We ran PET-OMAD-S (machine-learned potential) on the (11-20) surface of GaAl2Sb3 (space group P3m1) (6.6 Å film) and found that its specific surface energy is 0.59 J/m^2.

We ran PBE+D3(BJ) on a (110)-oriented cubic AlAs surface (6.0-Å-thick slab) (remark: doubtful: it includes the strain energy of another functional's geometry) and found that its specific surface energy is 1.02 J/m^2.

When C40 NbSi2 is calculated with DFT-PBEsol, the volume per atom is 14.4 Å^3/atom. Experiment gives it a volume of 14.60 Å³/atom (diffraction).

We ran WC on a (100)-oriented LaScSi surface (space group I4/mmm, No. 139) (4.3-Å-thick slab) and found that its calculated bandgap energy is 0.00 eV.

When a (100)-oriented NiBiP surface (space group Pca21, No. 29) (9.0-Å-thick slab) is calculated with DFT-r2SCAN, the workfunction is 4.20 eV.

When a free-standing 2D crystal of BiSbTe3 (space group C2/m, No. 12) (1-layer slab) is calculated with PBE+D3, the CBM depth below vacuum is 4.17 eV.

We ran HSE06@PBE on a sheet of PbSnO2 (space group P4mm) (3 layers) and found that its calculated bandgap energy is 0.95 eV.

When Cd6S5Te (space group P3m1, No. 156) is calculated with DFT-PBEsol, the cell length a is 4.187 angstrom and the c is 20.56 angstrom.

We ran DFT-PBEsol on a (001)-oriented Y2Al3As2 surface (space group C2/m, No. 12) (14.0-Å-thick slab) and found that its density of states N(E) averaged over approximately EF ± 0.2 eV is 0.338 states/eV per atom.

We ran DFT-PBEsol on a (010) slab of TiVS2 (thickness: approx. 12 Å, indexing: ordered cell, substitution: Hf for outermost Ti) and found that its density of states N(E) averaged over approximately EF ± 0.2 eV is 0.674 states/eV per atom.

We ran DFT-PBEsol on a neutral native Zn interstitial in Zn6SSe4Te (space group P3m1, No. 156) (36 atoms per supercell) and found that its maximum displacement of a host atom from its unrelaxed position is 0.158 angstrom.

We ran DFT-PBEsol on ScBi3O4Se2 (space group Amm2, No. 38) and found that its ρ is 8.524 g/cm³, its mean NN distance is 2.361 angstrom, its cell length a is 5.392 angstrom, its length of lattice vector b is 5.387 angstrom, its c is 11.99 angstrom and its average bond length from Bi to its 4 closest atoms is 2.311 angstrom.